{"compound": "YCoGa5", "space_group": "P4/mmm", "method": "DFT-PBE", "volume [Å³ per atom]": 17.4}
{"compound": "B5AlN6", "space_group": "P31m, #157", "method": "PET-OMat-S (machine-learned potential)", "volume [Å³ per atom]": 6.6}
{"compound": "In2O3", "space_group": "C2/m", "method": "DFT-PBEsol", "volume [Å³ per atom]": 13.5, "experiment": "In2O3 (R-3c): volume = 12.61 Å³/atom (diffraction)"}
{"compound": "bcc tantalum", "method": "RPBE", "volume [Å³ per atom]": 18.6, "experiment": "volume = 18.06 Å³/atom (diffraction)"}